According to LDA, TaF4 in I4/mmm has a calculated band gap of 0.0 eV. According to r2SCAN, Y2SeS2 in C2/c, monoclinic has a highest zone-centre vibration of the computed cell of 307.4 cm⁻¹ and an energy of mixing from Y2Se3 and Y2S3 in the C2/c structure of -8.694 meV/atom. As measured, In3P2Sb (alloy, F-43m) has a highest zone-centre phonon of 295 cm⁻¹ (film, room-temperature Raman scattering). According to r2SCAN, In3P2Sb in Cm, monoclinic (remark: without LO-TO splitting) has a highest zone-center phonon of 315 cm-1. At the vdW-DF2 level, CuRbS in P6_3/mmc, hexagonal (remark: without LO-TO splitting) shows a highest zone-center phonon of 160 cm-1. According to PBEsol0, Zr2Sn3S4Se6 in P3m1 has a calculated smallest direct gap of 2.131 eV. According to mBEEF, Si3CSn2 in Imm2, orthorhombic (+0.75% biaxial strain in the (100) plane) has a density of states within about 0.2 eV of the Fermi level of 0.116 states/eV per atom. At the HSEsol level, CaCu2SiO4 in I-42m shows an elastic constant C13 of 109.9 GPa, an elastic constant C33 of 93.33 GPa, an elastic constant C44 of 51.39 GPa, a Poisson's ratio (Hill average) of 0.375, a longitudinal speed of sound in a polycrystal of 5.661 km/s and a transverse speed of sound in a polycrystal of 2.534 km/s. According to PBEsol, Y2Ir2Cu in Immm (-4.5% uniaxial strain along [010]) has a density of states within about 0.2 eV of the Fermi level of 0.735 states/eV per atom, an energy relative to the unstrained cell of 18.46 meV/atom and a uniaxial stress, positive in tension of -6.829 GPa. According to MVS, SnPd2Ca in R-3m, rhombohedral (+1.5% uniaxial strain along [1-100]) has a density of states within about 0.2 eV of the Fermi level of 0.480 states/eV per atom and a mean Fermi velocity of 7.400 10⁵ m/s. At the r2SCAN level, CaSrSb in I4/mmm, tetragonal (at 8 GPa) shows a lattice constant a of 4.609 Å, a lattice constant c of 16.56 Å, a density of 4.712 g/cm³, a mean distance to the nearest neighbour of 3.183 Å, a shortest distance from Ca to its first shell of neighbours of 3.175 Å and a longest distance from Ca to its first shell of neighbours of 3.699 Å. According to DD-r2SCANH, HfZnN2 in P3m1, trigonal (+1.5% uniaxial strain along [0001]) has a calculated band gap of 3.4 eV. At the PET-OMat-S (machine-learned potential) level, In3Zn3La3EuCa2 in Imm2, orthorhombic shows a volume of 29 Å³/atom. At the r2SCAN+D3(BJ)-ATM level, ordered Na0.5Li2.5H2At in C222, orthorhombic shows a lowest optical phonon at the zone centre (negative if imaginary) of 40.44 cm⁻¹, a mean electronic relative permittivity of 4.316 and a long-wavelength refractive index (mean over directions) of 2.078. At the HSE06 level, Ni2PtMn in P4/mmm shows a magnetic moment of 1.5 μB/atom. At the r2SCAN level, Ag2AuCoO4 in Pm (on the lattice of Na2AuCoO4) shows a highest zone-centre vibration of the computed cell of 636.2 cm⁻¹ and a largest spin moment on one atom of 1.598 μB. According to rSCAN, GaW2C in R3m, rhombohedral (+2.4% biaxial strain in the (0001) plane, other dimensions held) has a density of states within about 0.2 eV of the Fermi level of 0.589 states/eV per atom and a mean Fermi velocity of 5.034 10⁵ m/s. According to r2SCAN+D3(BJ), Sn3S2Se4 in P-3m1, trigonal has a volume of 25 Å³/atom. At the LDA level, Co6Ti4ScLu in I4/mmm, tetragonal shows a calculated band gap of 0.0 eV. At the HSE06 level, BiZn3Ca3P2H3 in R3, rhombohedral shows a calculated smallest direct gap of 2.498 eV. According to r2SCAN+D3(BJ)-ATM, ordered MgS0.6Se0.2Te0.2 in Imm2, orthorhombic (at 1 GPa) has a mean electronic relative permittivity of 4.180 and a long-wavelength refractive index (mean over directions) of 2.044. At the EAM (force field) level, Fe7Co2 in P-31m, trigonal shows a lowest optical phonon at the zone centre (negative if imaginary) of 87.20 cm⁻¹. At the MACE-MPA-0 (machine-learned potential) level, AlSc3O in Pm-3m, cubic shows a longitudinal speed of sound in a polycrystal of 7.095 km/s, a transverse speed of sound in a polycrystal of 4.269 km/s and an elastic Debye temperature of 546.8 K. According to r2SCAN+D3(BJ)+SOC, Ag2CdSiS4 in Pmn21 (-1.2% biaxial strain in the (010) plane) has an energy relative to the unstrained cell of 1.265 meV/atom and a mean in-plane stress, positive in tension of -0.754 GPa. At the PBEsol level, ordered Mg0.75Zn0.25S in P-43m, cubic shows a formation energy of -1.3 eV/atom. According to r2SCAN+rVV10, WS2 in P63mc (on the lattice of SnS2) has a lowest optical phonon at the zone centre (negative if imaginary) of -42.40 cm⁻¹. In experiments on GaAl2N3 (alloy, P63mc), the band gap is 4.87 eV (film, optical transmittance and reflectance). According to HSE06, GaAl2N3 in P-3m1 (+2% uniaxial strain along [11-20]) has a calculated smallest direct gap of 5.451 eV. At the r2SCAN level, Ag2PbBr4 in C2/m (-0.75% biaxial strain in the (010) plane) (remark: doubtful: it relaxed to a cell whose proportions differ from the given one's by over 8%) shows a volume of 31 Å³/atom. At the r2SCAN level, FePTe in P2_1/c, monoclinic (on the lattice of FeAsTe) (remark: without LO-TO splitting) shows a highest zone-center phonon of 384 cm-1. At the HSE06 level, perovskite NiLiH3 shows a Poisson's ratio (Hill average) of 0.231, a longitudinal speed of sound in a polycrystal of 7.313 km/s, a transverse speed of sound in a polycrystal of 4.325 km/s and an elastic Debye temperature of 759.4 K. At the PBEsol level, TiV2Cu in F-43m shows a lowest optical phonon at the zone centre (negative if imaginary) of 210.3 cm⁻¹, an electron-phonon coupling constant λ of 0.440 and an electrons' mean free path at 300 K of 2.842 nm. At the rVV10 level, ordered Hf0.5Zr0.5PtS3Se in Cm, monoclinic shows a volume of 22 Å³/atom. At the r2SCAN level, In2Au in P4/mmm, tetragonal shows a density of states within about 0.2 eV of the Fermi level of 0.329 states/eV per atom, a Drude plasma energy (mean over directions) of 6.905 eV, a Drude plasma energy (in the basal plane) of 7.149 eV, a Drude plasma energy (along c) of 6.390 eV, a resistivity times mean free path, ρλ (mean over directions) of 12.38 10⁻¹⁶ Ω m² and a resistivity times mean free path, ρλ (in the basal plane) of 11.84 10⁻¹⁶ Ω m².